lautite (CuAsS) by PBE => density of states within about 0.4 eV of the Fermi level 0.096 states/eV per atom
Li2PNO2 (space group Cmc21) by PBEsol => mean electron mass 0.59 m_e
Cs2PbGeI6 (space group Fm-3m) by r2SCAN+rVV10 => hole mass (harmonic mean over directions) 0.088 m_e
AlAs, (001) biaxial strain, ε = +1.5% by GFN1-xTB (tight binding) => volume 21.9 Å³/atom; vs experiment: unstrained AlAs (F-43m): volume = 22.67 Å³/atom (diffraction)
IrCuAl4 (space group I422) by PBE (remark: without LO-TO splitting) => top optical phonon 336 cm-1
TaWTiN3 (space group P-62c) by MACE-MPA-0 (machine-learned potential) => shear modulus (Hill average) 78.81 GPa, Young's modulus (Hill average) 218.1 GPa, highest zone-centre vibration of the computed cell 517.6 cm⁻¹, energy relative to the P-6 order -23.77 meV/atom, Poisson's ratio (Hill average) 0.384, longitudinal speed of sound in a polycrystal 5.898 km/s
Sn3N4 (space group P31c) by r2SCAN => lattice constant a 9.116 Å, lattice constant c 6.590 Å, density 5.772 g/cm³, mean distance to the nearest neighbour 2.031 Å, shortest distance from Sn to another atom 2.025 Å; vs experiment: Sn3N4 (γ, spinel, Fd-3m): density = 7.42 g/cm³
β-Zn2V2O7, (010) biaxial strain, ε = +3% by mBJ (remark: doubtful) => hole mass (harmonic mean over directions) 1.632 m_e
LuScO3 (space group Pnma) by PBE => density 7.249 g/cm³, mean distance to the nearest neighbour 2.122 Å, lattice constant a 5.693 Å, lattice constant b 7.999 Å, lattice constant c 5.390 Å, mean distance from the Lu site to its 8 nearest neighbours 2.477 Å
Cs2PNO6 (space group Pm), +2% biaxial (100) strain at constant perpendicular cell length by PET-MAD-S 1.6 (machine-learned potential) (remark: doubtful: it relaxed to a cell whose proportions differ from the given one's by over 8%) => energy relative to the unstrained cell 1.405 meV/atom, mean in-plane stress, positive in tension 0.501 GPa
Cd2MnO4 (space group Fmmm) by PBEsol => largest spin moment on one atom 2.498 μB
ordered Ta0.5Nb0.5MoP2 (space group Amm2), (001) biaxial strain, ε = -1.5% by MACE-MPA-0 (machine-learned potential) => energy relative to the unstrained cell 9.109 meV/atom, mean in-plane stress, positive in tension -6.700 GPa